Simulation summary

Compound  Space group  System  Theory  Result  measured
hcp Zr  -  neutral lattice vacancy, 36-atom cell, from the pure elements  PBEsol  E_form 2.14 eV  Zr (β (bcc), Im-3m): vacancy formation energy 1.75 eV
CuPt-ordered InAs0.5Sb0.5  -  (11-20) surface, 6.8 Å film  HSE06  calculated band gap 0.90 eV  InAs0.5Sb0.5 (alloy, zinc blende, F-43m): band gap 0.11 eV (film, 5 K, magneto-infrared transmission)
baddeleyite-type TiO2  P2_1/c, no. 14  (001) surface, 5.0 Å film  r2SCAN  mean nearest-neighbour (NN) spacing 1.818 angstrom; vertical distance between the film's topmost and bottommost nuclei 4.201 angstrom; shortest interatomic distance 1.790 angstrom  -
InGaN2  Cm  (010) surface, 6.8 Å film  PBE  ionization energy 5.49 eV  -
chalcopyrite ZnSnAs2  -  -  HSE06  calculated lowest direct band-gap energy E_dir 0.717 eV  band gap 0.7 eV
CoCuSn2  P-3m1, no. 164  (10-10) surface, 6.9 Å film  r2SCAN  surface energy γ 1.12 J m-2  -
TlGaTe2  I4/mcm, no. 140  (100) surface, 4.2 Å film  r2SCAN  surface energy γ 0.23 J m-2  -
ordered Si0.5Ge0.5  P3m1, no. 156  (11-20) surface, 3.9 Å film, hydrogen-capped  PBE  calculated band gap 2.19 eV  Si0.5Ge0.5 (alloy, amorphous): optical gap 1.45 eV (film, hydrogenated a-Si,Ge:H, about 50 at.% Ge, glow discharge, Tauc plot)